The (001) face of B20 nickel monosilicide in No. 198 (4.5 Å film) was studied in PBEsol (remark: doubtful), where its density of states within about 0.2 eV of the Fermi energy equals 0.434 states/eV per atom.
Within PBEsol, ScTi5N6 in C2/m is found to have a density of states within about 0.4 eV of the Fermi energy of 0.381 states/eV per atom.
Within MS-PBEl, K3Ag2F7 in No. 68 is found to have a density of states within about 0.4 eV of the Fermi energy of 0.249 states/eV per atom.
stannite Cu2CdSiTe4 in No. 121 was studied in GW (G0W0@r2SCAN), where its calculated largest gap near E_F equals 0.844 eV and its calculated highest occupied to lowest unoccupied eigenvalue gap equals 0.844 eV.
Fe4Co in No. 164 was studied in LDA, where its density of states within about 0.4 eV of the Fermi energy equals 1.425 states/eV per atom.
Within PBEsol, a neutral Cs vacancy (site 1 of 2) in CsC in P31m (36-atom cell) (remark: doubtful: the moment doesn't fit the electron count, so bands are partly filled on this k-mesh) is found to have a total magnetic moment per cell of 0.510 μ_B and a maximum spin magnetic moment on a single atom of 0.044 μ_B.
Within SOGGA, Sn2SbAsSTe4 in No. 12 is found to have a calculated bandgap of 0.0 eV.
Within r2SCANh, Sb substituting for P in Zn2PN3 in Cmc21 (8.33% Sb) (remark: doubtful: the cell isn't fully relaxed) is found to have a calculated largest gap near E_F of 3.529 eV and a calculated highest occupied to lowest unoccupied eigenvalue gap of 3.529 eV. Experimentally, undoped Zn2PN3 (Cmc21) has a band gap of 4.2 eV (powder, N K-edge X-ray emission and absorption spectroscopy).
Within PBEsol, the (001) face of RuRh5Al6 in No. 71 (18.9 Å film) is found to have a work function Φ of 4.8 eV.
A neutral Se-on-As antisite in a sheet of MnAsSe4 (36-atom cell) was studied in HSE06, where its density of states within about 0.4 eV of the Fermi energy equals 0.217 states/eV per atom, its spin polarization near E_F equals 10.70 %, its total magnetic moment per cell equals 15.04 μ_B and its maximum spin magnetic moment on a single atom equals 3.536 μ_B.
Within HSE06, the (100) face of Pd3Cu7 in No. 12 (19.3 Å film) is found to have a density of states within about 0.2 eV of the Fermi energy of 0.195 states/eV per atom.
A manganese-for-iridium substitution in IrAlF6 in No. 148 (1 in 4) was studied in HSE06, where its calculated largest gap near E_F equals 2.628 eV, its calculated highest occupied to lowest unoccupied eigenvalue gap equals 0.788 eV, its total magnetic moment per cell equals 4 μ_B and its maximum spin magnetic moment on a single atom equals 3.799 μ_B.